Formula, Symmetry, Case, Method, Atomic volume [Å3/atom], measured
CuCr₂S₄, I4₁/amd, (001) in-plane biaxial strain of +2%, SevenNet-0 (machine-learned potential), 17, unstrained CuCr2S4 (Fd-3m): volume = 16.88 Å³/atom (diffraction)
Sc₂MnGa, P4/mmm, -, r2SCAN meta-GGA, 19, -
Na₂AuCuSe₂, C2/m, -, PET-OMAD-S+D3(BJ) (machine-learned potential), 23, -
Y₂ScFe₉, R3̄m, -, GGA-PBEsol, 14, -